Formula; Symmetry; System; Theory; Remark; Result; measured
LiMnCrF6 (lithium manganese chromium fluoride); #15; -; DFT-PBE; -; formation energy -2.59 eV per atom; -
CrB2O6; #121; -; DFT (r2SCAN); -; magnetic moment 0.00 μB per atom; -
BiTaO4 (bismuth tantalate); #18; -; hybrid DFT (HSE06); -; volume 13.7 Å³ per atom; BiTaO4 (Pnna): volume 13.72 Å³/atom (diffraction)
VMo2S4 (vanadium molybdenum sulfide); #12; -; DFT (r2SCAN); -; magnetic moment 0.00 μB per atom; -
LiUOsO6 (lithium uranium osmium oxide); #163; -; r²SCAN+U; -; volume 11.5 Å³ per atom; -
TlAl2TeBr5; #2; -; HSEsol; -; volume 37.1 Å³ per atom; -
EuSbO2I; #63; -; DFT (r2SCAN); -; volume 21.9 Å³ per atom; -
Sc5Mg3Rh2Cd2 intermetallic; #216; non-spin-polarized; DFT (r2SCAN); -; volume 21.2 Å³ per atom; -
TlCuTe; P4/nmm; -; DFT-PBE; -; volume 27.6 Å³ per atom; -
Li2MgNi2O5; Cm; -; DFT (r2SCAN); -; "largest atomic moment 1.36 μB; magnetisation 0.28 T; size of the spin polarisation at Fermi level 100 %; lead of parallel spins over the best other order 4.6 meV per magnetic atom"; -
CdFe2S4; P-421m; -; DFT (r2SCAN); -; "largest atomic moment 3.48 μB; magnetisation 0.00 T; lead of parallel spins over the best other order -378 meV per magnetic atom"; -
K2AgCuF6 (potassium silver copper fluoride); #11; -; DFT (r2SCAN); -; "density 4.14 g/cm³; energy above competing phases 12 meV/atom; cohesive energy 3.60 eV/atom; states at Fermi level 0.11 per eV per atom"; -
Bi2AlS2Cl5; #2; -; hybrid DFT (HSE06); -; calculated least direct gap 2.85 eV; -
CsInBr3 (cesium indium bromide); #87; -; hybrid DFT (HSE06); -; calculated band gap 1.26 eV; -
Ag3Co2F7; C2; -; r²SCAN+U; -; "largest atomic moment 2.61 μB; magnetisation 0.00 T; lead of parallel spins over the best other order -45 meV per magnetic atom"; -
NaH5TeO6; #1; -; r²SCAN+rVV10; -; formation energy -1.23 eV per atom; -
NiTi2S4 (nickel titanium sulfide); #12; -; DFT (r2SCAN); -; "density 4.12 g/cm³; energy above competing phases 8 meV/atom; cohesive energy 5.03 eV/atom"; -
rock-salt MgSe; Fm-3m; -; DFT (r2SCAN); -; volume 20.5 Å³ per atom; -
CaC2-type cerium dicarbide; -; -; DFT-PBE; -; magnetic moment 0.00 μB per atom; -
UCN; #12; -; DFT (r2SCAN); the magnetic order is undecided; "largest atomic moment 1.01 μB; magnetisation 0.35 T; size of the spin polarisation at Fermi level 75 %; lead of parallel spins over the best other order 2 meV per magnetic atom"; -
BiBeCl5 (bismuth beryllium chloride); #63; -; r²SCAN+rVV10; -; magnetic moment 0.00 μB per atom; -
Zr6Ta3Mo2C9; I4/mmm; -; DFT (r2SCAN); -; formation energy -0.81 eV per atom; -
TaOs intermetallic; #221; -; DFT-PBE; -; calculated band gap 0.00 eV; TaOs (phase not stated): band gap 0 eV (a metal, no gap)
CsCl-type calcium telluride; -; -; r²SCAN+rVV10; -; magnetic moment 0.00 μB per atom; -